Calculated properties

Formula; Symmetry; Case; Theory; Remark; Result; expt.
HCuTlSeO5; P21/m; Sn substituting for Tl, 1 in 4; HISS; not the ground state; "calculated largest Eg near the Fermi energy 2.856 eV; calculated gap between the highest occupied and lowest unoccupied levels 0.382 eV; total magnetic moment per cell 3 Bohr magnetons; highest spin moment of any atom 0.813 Bohr magnetons"; -
InSbSe3; -; Ti substituting for In in a sheet, 1 in 4; DFT-HSE06; -; "calculated largest Eg near the Fermi energy 0.904 eV; calculated gap between the highest occupied and lowest unoccupied levels 0.904 eV; total magnetic moment per cell 1 Bohr magnetons; highest spin moment of any atom 0.898 Bohr magnetons"; -
iodine; C2; neutral vacancy (V_{I}) (site 1 of 4), 24-site supercell; rVV10; -; "calculated largest Eg near the Fermi energy 0.322 eV; calculated gap between the highest occupied and lowest unoccupied levels 0.000 eV"; undoped I (Cmce): band gap 1.3 eV
K2HgTe2; Ibam; Se substituting for Te, 1 in 12; DFT-HSE06; -; "calculated largest Eg near the Fermi energy 1.978 eV; calculated gap between the highest occupied and lowest unoccupied levels 1.978 eV"; -